Computed values

r2SCAN gives monoclinic ordered Ga0.5Al0.5Sb0.5As0.5 (space group Cm) (remark: doubtful: it includes the strain energy of another functional's geometry) a mixing enthalpy with respect to Cm GaAlSb2 and Cm GaAlAs2 of 15.96 meV/atom. revTPSS gives NaCl-type YbS an atomic volume of 22.2 Å^3/atom. Experimentally, YbS (Fm-3m) has a volume of 22.87 Å³/atom (diffraction). PBEsol gives a (10-10) film of AlAs (about 14 Å thick, with P for the outermost As) a theoretical direct band gap of 1.644 eV. PBEsol gives HfTiN2 (space group C2/m) an atomic volume of 10.4 Å^3/atom. WC gives Vac_Li^× (site 2 of 2) in 9R Li (48-atom supercell, elemental reference states) (remark: doubtful: it includes the strain energy of another functional's geometry) a defect formation enthalpy ΔH_f of 0.61 eV. RPBE predicts that Zn_Ga (site 2 of 2) in trigonal ordered Ga0.5Al0.5N (space group P3m1) (1 out of 8) (remark: doubtful: it includes the strain energy of another functional's geometry) has a substitutional energy of 1.98 eV. r2SCAN predicts that a sheet of Hf2S2TeSe has a theoretical E_gap of 0.42 eV. PBE gives a neutral O vacancy (site 8 of 10) in Ta3NbO10 (space group Pm) (28-atom cell) a mean outward NN displacement Δr around the defect of -0.017 Å and a greatest distance moved by any host atom of 0.132 Å. SevenNet-l3i5 (machine-learned potential) predicts that orthorhombic GeSi2O6 (space group C222) has a heat of formation of -2.37 eV/atom. HSE06@PBE gives the (110) surface of orthorhombic tridymite (SiO2) (space group C2221) (13.1 Å thick) a theoretical direct band gap of 3.592 eV. Experiment gives bulk SiO2 (P42/mnm) an optical gap of 8.75 eV (single crystal, 290 K, optical absorption threshold). LDA predicts that the (001) surface of cubic SnO2 (space group Pa-3) (10.2 Å thick) has an electron affinity (EA) of 7.01 eV. When SnO2 (P42/mnm) is measured, the electron affinity is 4.8 eV. PBEsol gives the (111) surface of L12 Pt3Fe (space group Pm-3m) (8.9 Å thick) (remark: not the ground state; doubtful) an electronic density of states near the Fermi level (within about 0.2 eV) of 1.045 states/eV per atom. PBE+D3(BJ) predicts that a 2D form of rhombohedral InTe (space group R3m) (2-layer-thick film) has a cleavage energy of 0.32 J/m^2. PBEsol gives the (111) surface of Cu3Au-type PtNi3 (8.3 Å thick) an electron work function of 5.35 eV. LDA predicts that the (0001) surface of C40 NbSi2 (8.8 Å thick) (remark: doubtful: it includes the strain energy of another functional's geometry) has a surface energy σ of 2.58 J/m^2. PBEsol+U gives the (0001) surface of ilmenite NiTiO3 (4.6 Å thick) an electron affinity (EA) of 1.53 eV. HSE06 predicts that a 2D form of ordered BiSbTe1.5Se1.5 has an electron affinity (EA) of 4.80 eV. PBEsol gives Vac_Th^× in hexagonal ThRu3B2 (space group P6/mmm) (36-atom supercell, elemental reference states) a defect formation enthalpy ΔH_f of 3.28 eV. HSE06@PBE gives the (110) surface of rock-salt NaBr (space group Fm-3m) (12.6 Å film) an electron affinity (EA) of 2.03 eV. Experimentally, NaBr (Fm-3m) has an electron affinity of 0.4 eV (experimental parameter quoted from the review by Poole et al.). PW91 gives trigonal ordered GaP0.5Sb0.5 (space group P3m1) an electronic density of states near the Fermi level (within about 0.2 eV) of 0.056 states/eV per atom. PBE predicts that the (101) surface of tetragonal BaNi2As2 (space group I4/mmm) (11.6 Å film) has an electron work function of 4.10 eV. PBEsol predicts that the (11-20) surface of GeSi2 (space group P-3m1) (3.9 Å film, hydrogen-capped) has a theoretical direct band gap of 1.993 eV. LDA gives Vac_Si^× in Si-II (supercell of 32 atoms) (remark: doubtful: the k-mesh, or the interpolation on it, may be too coarse) an electronic density of states near the Fermi level (within about 0.4 eV) of 0.367 states/eV per atom. Stillinger-Weber (force field) predicts that Zn3Cd2S4Se (space group Cm) has an atomic volume of 22.4 Å^3/atom. PBEsol gives the (10-10) surface of TiTaC2 (space group R-3m) (5.4 Å film) an electron work function of 4.25 eV. WC predicts that rhombohedral CdInAlO4 (space group R3m) (remark: doubtful: it includes the strain energy of another functional's geometry) has a heat of formation of -1.93 eV/atom. r2SCAN predicts that HfZr3N4 (space group Pm-3m) has a cell parameter a of 4.569 Å. PBE gives the (11-20) surface of trigonal ordered CuIn0.5Ga0.5O2 (space group P-3m1) (6.4 Å thick) an electron affinity (EA) of 4.42 eV. PBE+D3(BJ) gives monoclinic AsPTe3 (space group C2/m) (remark: doubtful: the gap is so narrow that the bands may be inverted) an orientationally averaged effective hole mass (harmonic average) of 0.125 m0. PBE predicts that S_i^× in tetragonal CdS (space group I-4m2) (32-atom supercell at -0.5% (001) epitaxial strain) has a greatest distance moved by any host atom of 1.094 Å. PBEsol gives In2Ga3AlSb5As (space group Cm) an atomic volume of 29.5 Å^3/atom. MACE-MPA-0 (machine-learned potential) gives monoclinic ordered W0.5Mo0.5 (space group C2/m) an atomic volume of 15.9 Å^3/atom.